| Compound | Space group | System | Functional | Remark | Result | observed |
|---|---|---|---|---|---|---|
| BrHHfS | - | In-on-Hf substitution in a sheet, on 1 of 9 sublattice sites | PBEsol | - | theoretical maximum gap around the Fermi energy 2.078 eV; theoretical HOMO-LUMO energy gap ΔE_HL 0.000 eV | - |
| rhombohedral Ga3NP2 | R3 | As-on-P substitution (site 2 of 2), on 1 of 8 sublattice sites | PBE0 | - | theoretical maximum gap around the Fermi energy 1.005 eV; theoretical HOMO-LUMO energy gap ΔE_HL 1.005 eV | - |
| copper chromium sulfide Cu2CrS4 | - | Au-on-Cu substitution in a sheet, on 1 of 8 sublattice sites | r2SCAN+rVV10 | - | theoretical maximum gap around the Fermi energy 0.342 eV; theoretical HOMO-LUMO energy gap ΔE_HL 0.342 eV | - |
| gallium phosphide GaP | - | W-on-Ga substitution, on 1 of 16 sublattice sites | PBEsol | - | theoretical maximum gap around the Fermi energy 0.609 eV; theoretical HOMO-LUMO energy gap ΔE_HL 0.000 eV | undoped GaP (zincblende, F-43m): band gap = 2.3 eV (300 K) |
| Zn2TiO4 | Imma | neutral Zn vacancy (4-fold site), 28-atom cell | vdW-DF-C09 | doubtful: the moment doesn't fit the electron count, so bands are partly filled on this k-mesh | theoretical maximum gap around the Fermi energy 1.938 eV; theoretical HOMO-LUMO energy gap ΔE_HL 0.000 eV | undoped Zn2TiO4 (cubic inverse spinel, Fd-3m): optical gap = 3.56 eV (direct Tauc plot, phase assigned within multiphase powder, diffuse reflectance Tauc plot) |
| cubic Li-Zr-Rh-Sn compound LiZrRhSn | F-43m | neutral Sn vacancy defect, cell size N_atoms = 32 | HSE06 | - | theoretical maximum gap around the Fermi energy 0.841 eV; theoretical HOMO-LUMO energy gap ΔE_HL 0.000 eV | - |
| rhombohedral FNTh | R-3m | - | HISS | - | theoretical maximum gap around the Fermi energy 3.712 eV; theoretical HOMO-LUMO energy gap ΔE_HL 3.712 eV | band gap = 3.0 eV (approximate experimental value) |
| triclinic MgPb5S2Se4 | P-1 | neutral antisite Se on the Pb sublattice (next to 2 S and 4 Se), cell size N_atoms = 36 | HSE06 | - | theoretical maximum gap around the Fermi energy 0.867 eV; theoretical HOMO-LUMO energy gap ΔE_HL 0.867 eV | - |
| Mg2Cd3ZnTe6 | Cm | Li substituting for Mg (site 1 of 2), 25% Li | HSE06 | doubtful: the k-mesh, or the interpolation on it, may be too coarse | theoretical maximum gap around the Fermi energy 2.026 eV | - |
| triclinic In8PoS7Se4 | P1 | two widely spaced dopants | DD-r2SCANH | - | theoretical maximum gap around the Fermi energy 2.946 eV; theoretical HOMO-LUMO energy gap ΔE_HL 2.946 eV | - |
| alpha-PbO2-type O2Ti | - | Co-on-Ti substitution, x_Co = 25% | HSE06 | - | theoretical maximum gap around the Fermi energy 1.673 eV; theoretical HOMO-LUMO energy gap ΔE_HL 1.673 eV; total spin moment per cell 1 Bohr magnetons; largest local spin magnetic moment μ_spin 0.959 Bohr magnetons | O2Ti (Pbcn): optical gap = 3.18 eV (nanostructure, roughly, taken as an indirect gap, at an unstated temperature, by EELS and diffuse reflectance, on a nanocrystalline powder) |
| Na2BeGeSe4 | I-4 | Bi substituting for Ge, 1 in 4 | PBEsol+D3(BJ) | - | theoretical maximum gap around the Fermi energy 0.989 eV; theoretical HOMO-LUMO energy gap ΔE_HL 0.000 eV | - |
| cubic lead aluminum niobium oxide Pb2AlNbO6 | Fm-3m | Sn-on-Pb substitution, on 1 of 8 sublattice sites | r2SCAN+rVV10 | doubtful: the cell isn't fully relaxed | theoretical maximum gap around the Fermi energy 2.329 eV; theoretical HOMO-LUMO energy gap ΔE_HL 2.329 eV | - |
| rhombohedral Be2S4Se3Zn5 | R3m | - | DD-RSH-CAM | - | theoretical maximum gap around the Fermi energy 3.649 eV; theoretical HOMO-LUMO energy gap ΔE_HL 3.649 eV | - |
| rhombohedral AgCl6Na2Sb | R3 | - | HSE06 | - | theoretical maximum gap around the Fermi energy 3.369 eV; theoretical HOMO-LUMO energy gap ΔE_HL 3.369 eV | - |
| tetragonal magnesium cadmium zinc telluride Mg3Cd2ZnTe6 | P-4m2 | neutral antisite Zn on the Mg sublattice (site 2 of 2), cell size N_atoms = 48 | HSE06 | - | theoretical maximum gap around the Fermi energy 2.263 eV; theoretical HOMO-LUMO energy gap ΔE_HL 2.263 eV | - |